Compound & Symmetry & Case & Functional & Remark & Result & measured \\
\hline
Pb$_3$ZrTi$_2$O$_9$ & Pmm2 & (001) biaxial strain, ε$_∥$ = +2%, ε$_⊥$ = 0 & HSEsol & - & calculated electronic band gap 3.35 eV & - \\
AgGaSSe & Pc & ordered, space group P1, 50% unlike pairs & RPBE & - & calculated electronic band gap 0.58 eV & AgGaSSe (alloy, I-42d): band gap = 2.33 eV (nanostructure, UV-vis absorption edge extrapolation) \\
CoNi3Si8 & P4/mmm & - & MACE-MPA-0 (machine-learned potential) & - & V/N 13.3 Å^3/atom & - \\
Fe$_3$CoB$_4$ & C222 & - & GGA-PBE & - & D(E) averaged from about 0.4 eV below to about 0.4 eV above E$_F$ 0.690 states/eV per atom; DOS spin polarization near E$_F$ -56.43 %; largest atomic spin magnetic moment 1.459 Bohr magnetons & - \\
LiIn$_7$ & P$\bar{6}$m2 & - & GGA-PBEsol & doubtful & mean nearest-neighbor separation 3.153 Å & - \\
Cs2PbSnI6 & P4/m & at 4 GPa & DFT-LDA & - & lattice parameter a 7.981 Å; unit-cell parameter c 6.011 Å; theoretical density 5.869 g/cm^3; mean nearest-neighbor separation 3.078 Å & - \\
Cu2ScAlO4 & C2/m & +0.5% uniaxial strain along [010] & GGA-PBEsol & - & calculated electronic band gap 2.02 eV & - \\
Sc$_2$InN$_3$ & P$\bar{3}$m1 & +2% strain along the [0001] axis, no transverse cell relaxation & r²SCAN+D3(BJ) & - & electron effective mass m* 0.53 m0 & - \\
NiPS$_3$ (nickel thiophosphate) & C2/m & -0.5% strain applied along the [100] axis & PBE+D3(BJ) & - & lattice parameter a 5.720 Å; unit-cell edge length b 9.973 Å; unit-cell parameter c 6.444 Å; theoretical density 3.510 g/cm^3; mean nearest-neighbor separation 2.110 Å; distance from sulfur to the closest atom in its first coordination shell 2.038 Å & NiPS3 (monoclinic layered, C2/m): a = 5.811, b = 10.089, c = 6.628 Å (on the paper's own axes) \\
TaVS$_5$ & I4mm & under 3 GPa & GGA-PBEsol & - & lattice parameter a 6.243 Å; unit-cell parameter c 10.55 Å; theoretical density 3.167 g/cm^3; mean nearest-neighbor separation 2.179 Å; distance from tantalum to the closest atom in its first coordination shell 2.212 Å; distance from Ta to its farthest first-shell neighbor 2.313 Å & - \\
Li$_5$Ag$_3$MnO$_6$ & Cc & - & PBE+U & - & V/N 12.3 Å^3/atom & - \\
Bi$_2$RuCoO$_6$ & P4/mmm & - & GGA-PBEsol & - & heat of formation -0.90 eV atom⁻¹ & - \\